Simulation summary

Q: What does HSE06@PBE give for a sheet of BiInSe3 (-0.8% biaxial strain in its plane)?
A: The calculated smallest direct gap is 2.039 eV.

Task: estimate the DFT-PBEsol result for NaLiNb2O6 (space group R3).
Answer: calculated smallest direct gap 3.183 eV

As measured, BN (hexagonal (layered), P63/mmc) has a smallest direct gap of 6.42 eV (film, 300 K, photocurrent excitation spectroscopy).
Task: estimate the HSE06@PBE result for hexagonal BN (uniaxial ε_[11-20] = -2.4%, ε⊥ = 0).
Answer: calculated smallest direct gap 4.932 eV

Task: estimate the DFT-r2SCAN result for GeSi3 (space group R3m) (-1.5% (0001) biaxial strain).
Answer: calculated smallest direct gap 1.675 eV

Task: estimate the HSE06@PBE result for a sheet of InSe (-1.6% uniaxial strain in its plane, at right angles to a shortest lattice vector).
Answer: calculated smallest direct gap 2.181 eV

Measurements on ScNbO4 (monoclinic wolframite-type, P2/c) find a band gap of 4.8 eV (powder, UV-vis diffuse reflectance).
Task: estimate the DFT-PBE result for ScNbO4 (space group P-4m2).
Answer: calculated smallest direct gap 2.223 eV

Task: estimate the PBE0@PBE result for GaAlAs2 (space group Cm) (+2% biaxial strain in the (001) plane).
Answer: calculated smallest direct gap 1.956 eV

Q: What does HSE06@PBE give for NaLi5P2 (space group P3m1) (+1% (0001) biaxial strain)?
A: The calculated smallest direct gap is 2.496 eV.

Experimentally, Ga0.5In0.5P (alloy, F-43m) has a band gap of 1.9 eV (298 K, direct, disordered, lattice-matched to GaAs, spectroscopic ellipsometry).
Task: estimate the HSE06@PBE result for InGaP2 (space group P3m1).
Answer: calculated smallest direct gap 1.439 eV

Task: estimate the DFT (LDA) result for Si2C3 (space group I-4m2) (uniaxially strained by -2.4% along [001]).
Answer: calculated smallest direct gap 1.415 eV

Q: What does DFT-PBEsol give for Na3LiNb4O12 (space group C2) (+1.5% biaxial strain in the (001) plane)?
A: The calculated smallest direct gap is 3.741 eV.

Task: estimate the PBE+D3(BJ) result for Li2GaAlO4 (space group C2/m).
Answer: calculated smallest direct gap 5.112 eV

Q: What does HSE06@PBE give for In2Ga6Se5S3 (space group P3m1) (uniaxially strained by +1.6% along [11-20])?
A: The calculated smallest direct gap is 1.334 eV.

Q: What does rev-vdW-DF2 give for W2SSe3 (space group P3m1) (-3.6% (0001) biaxial strain)?
A: The calculated smallest direct gap is 1.526 eV.

Q: What does PBEsol0 give for SnSiC2 (space group P63mc)?
A: The calculated smallest direct gap is 4.454 eV.

Q: What does DFT-HSE06 give for a two-dimensional (2D) nanosheet of Hf2Zr2Se4Te3S (+1% uniaxial strain along the shortest lattice vector) (remark: doubtful: the step to a band edge, which was taken from another method's bands, may not hold here)?
A: The calculated smallest direct gap is 0.179 eV.